Calculated properties

Fe2Co4InPb (No. 166)
functional: DFT (PBE)
atomic volume: 14 Å^3/atom

Sn3Si (No. 115)
functional: DFT (PBEsol)
atomic volume: 31 Å^3/atom

ZrTi5N6 (No. 12)
functional: SevenNet-l3i5 (machine-learned potential)
atomic volume: 10 Å^3/atom

Ag2CuSn (No. 156)
functional: DFT (PBE)
atomic volume: 19 Å^3/atom

Mg2TeS (No. 123)
functional: SevenNet-l3i5 (machine-learned potential)
atomic volume: 22 Å^3/atom

alpha-Zn3P2 (P42/nmc), -0.8% biaxial strain in the (001) plane
functional: DFT (PBE)
atomic volume: 19 Å^3/atom
experiment: unstrained Zn3P2 (P42/nmc): volume = 18.59 Å³/atom (diffraction)

wurtzite GaAs
functional: Tersoff (force field)
atomic volume: 23 Å^3/atom
experiment: GaAs (F-43m): volume = 22.59 Å³/atom (diffraction)

K2CuSb (No. 63)
functional: PBE+U
atomic volume: 34 Å^3/atom

MgTi4O8 (No. 166), (0001)-plane biaxial strain: -1.6%
functional: MACE-MPA-0 (machine-learned potential)
atomic volume: 11 Å^3/atom

FeMoPBi (No. 156)
functional: DFT-LDA
remark: doubtful
atomic volume: 16 Å^3/atom

Ir3NiSi8 (No. 47)
functional: DFT (PBEsol)
atomic volume: 15 Å^3/atom

DyPtBi (F-43m), +1.2% biaxial strain in the (001) plane
functional: MACE-MPA-0 (machine-learned potential)
atomic volume: 26 Å^3/atom

CdHgSe2 (No. 156)
functional: DFT (PBE)
atomic volume: 30 Å^3/atom

Ta4Ru2C3N3 (No. 189), (10-10)-plane biaxial strain: +3%
functional: DFT (PBEsol)
atomic volume: 11 Å^3/atom

CsCl-type HfOs
functional: vdW-DF-cx
atomic volume: 17 Å^3/atom
experiment: volume = 16.99 Å³/atom (diffraction)

TaNbAl6 (No. 12), +0.8% uniaxial deformation along [001]
functional: r2SCAN meta-GGA
atomic volume: 16 Å^3/atom

GaTe (No. 186)
functional: PBE+D3(BJ)
atomic volume: 30 Å^3/atom
experiment: GaTe (C2/m): volume = 29.94 Å³/atom (diffraction)

W2S3Te (No. 31)
functional: vdW-DF2
atomic volume: 23 Å^3/atom

ZrTi3N4 (Cmmm)
functional: PET-OMat-S (machine-learned potential)
atomic volume: 10 Å^3/atom

IrCo2Si6 (No. 164)
functional: DFT-LDA
atomic volume: 13 Å^3/atom

Pb2HfTiO6 (No. 160)
functional: MACE-MPA-0 (machine-learned potential)
atomic volume: 14 Å^3/atom

SnReS3Se (No. 156), (0001)-plane biaxial strain: -0.75%
functional: PBE+D3(BJ)
atomic volume: 20 Å^3/atom

Ti2Pt2GeSi (No. 160), (0001)-plane biaxial strain: -0.8%
functional: DFT (PBE)
atomic volume: 17 Å^3/atom

Ta5Hf3C8 (No. 166)
functional: r2SCAN meta-GGA
atomic volume: 12 Å^3/atom

Zr3TiO8 (No. 121), (001)-plane biaxial strain: +2%
functional: rigid-ion Morse (force field)
atomic volume: 12 Å^3/atom

AuAlO2 (P4/mmm)
functional: DFT-LDA
atomic volume: 12 Å^3/atom

Tl4CoO3 (No. 15)
functional: PBE+U
atomic volume: 24 Å^3/atom

HfZr2TiN4 (No. 10), (001)-plane biaxial strain: +2.4%
functional: DFT (PBEsol)
atomic volume: 11 Å^3/atom

BaSrRuTiO6 (No. 131)
functional: MACE-MPA-0 (machine-learned potential)
atomic volume: 13 Å^3/atom

hexagonal CrSi2, -1.2% uniaxial deformation along [0001]
functional: r2SCAN meta-GGA
atomic volume: 11 Å^3/atom
experiment: unstrained CrSi2 (P6422): volume = 12.02 Å³/atom (diffraction)

TiTaMo4 (No. 38), +1.6% uniaxial deformation along [001]
functional: DFT (PBE)
atomic volume: 16 Å^3/atom

HfZr2Nb2N5 (No. 8), -3% uniaxial deformation along [010]
functional: PET-MAD-S 1.6 (machine-learned potential)
atomic volume: 11 Å^3/atom